According to PBE0, AsGa3P2 [P3m1, #156] has a theoretical band gap of 2.73 eV.

According to LDA, AsGaPSc [R3m, #160] (remark: without LO-TO splitting) has a maximum zone-center phonon frequency (no LO-TO splitting) of 341 cm-1.

According to PET-OMAD-S (machine-learned potential), delafossite AlCuO2 [R-3m, #166] has a stiffness matrix element C44 of 33.42 GPa, a ν_VRH of 0.313, a longitudinal acoustic velocity (polycrystalline average) of 7.415 km s⁻¹, a transverse wave speed cT in a polycrystalline solid of 3.866 km s⁻¹ and a Debye temperature from elastic wave velocities of 599.4 K.

At the PBEsol level, CN2Nb2Ta [P-6m2, #187] shows a ΔHf of -0.99 eV/atom.

At the r²SCAN level, gamma-AlTi (+3% biaxial strain in the (001) plane, other dimensions held) shows an ab-plane ρ × λ of 8.742 10⁻¹⁶ Ω m², an out-of-plane (c-axis) ρλ product of 10.93 10⁻¹⁶ Ω m² and an average of the two in-plane principal stresses (tension taken as positive) of 7.327 GPa.

According to PBE, W has a near-Fermi-level density of states (DOS, window half-width ≈ 0.4 eV) of 0.483 states/eV per atom.

When unstrained CdS (sphalerite, F-43m) is measured, the band gap is 2.4 eV. According to PBE0, zinc-blende CdS [F-43m, #216] (+2% biaxial strain in the (111) plane) has a theoretical band gap of 2.70 eV.

Experiment gives unstrained OZn (P63mc) a band gap of 3.35 eV (300 K). At the HSE06@PBE level, OZn (+2% uniaxial strain along [0001], other dimensions held) shows a theoretical lowest direct band-gap energy E_dir of 2.495 eV.

Measurements on Ti (P63/mmc) find a volume of 17.64 Å³/atom (diffraction). At the PBE level, fcc Ti shows a V/N of 17.4 A^3/atom.

According to r²SCAN, ordered Hf0.5Zr0.5C [P4/nmm, #129] has a V/N of 12.8 A^3/atom.

At the PBEsol level, C15 Zn2Zr (-1% uniaxial strain along [001]) shows a near-Fermi-level density of states (DOS, window half-width ≈ 0.2 eV) of 1.227 states/eV per atom, a directionally averaged bare plasma frequency of 3.937 eV, an intraband plasma frequency ωp (E ∥ ab) of 3.955 eV, an intraband plasma frequency ωp (E ∥ c) of 3.900 eV, a direction-averaged ρλ of 9.652 10⁻¹⁶ Ω m² and an ab-plane ρ × λ of 9.512 10⁻¹⁶ Ω m².

According to PBEsol, ordered Mg0.5Zn0.5O [P3m1, #156] (-1.5% biaxial strain in the (0001) plane) has a stiffness matrix element C33 of 204.0 GPa, a stiffness matrix element C44 of 37.55 GPa, a strain energy per atom of 3.827 meV atom⁻¹, an average of the two in-plane principal stresses (tension taken as positive) of -3.104 GPa, a ν_VRH of 0.365 and a longitudinal acoustic velocity (polycrystalline average) of 6.748 km s⁻¹.